DFT results

According to PBEsol, Fe₄Pd₆ZnAg (I4/mmm) has an average volume per atom of 14 A^3/atom.
At the LDA level, Nb₃Ru (Fm3̄m) shows an average volume per atom of 16 A^3/atom.
According to PBEsol, MgCd2S3 (P3m1) (-3% biaxial strain in the (0001) plane) has an average volume per atom of 23 A^3/atom.
At the SevenNet-0+D3(BJ) (machine-learned potential) level, Rb₂LiRhBr₆ (P3̄m1) shows an average volume per atom of 29 A^3/atom.
At the PET-OMat-S (machine-learned potential) level, Ti₂VSi₃ (Amm2) (at 4 GPa) shows an average volume per atom of 14 A^3/atom.
At the vdW-DF-cx level, herzenbergite (tin monosulfide) (-1.2% biaxial strain in the (010) plane) (remark: doubtful: it relaxed to a cell whose proportions differ from the given one's by over 8%) shows an average volume per atom of 23 A^3/atom. Measurements on unstrained SnS (Pnma) find a volume of 24.19 Å³/atom (diffraction).
According to HSE06, Li₄HfS₄ (I4̄2m) has an average volume per atom of 22 A^3/atom.
According to HSE06, weberite strontium pyroantimonate has an average volume per atom of 14 A^3/atom.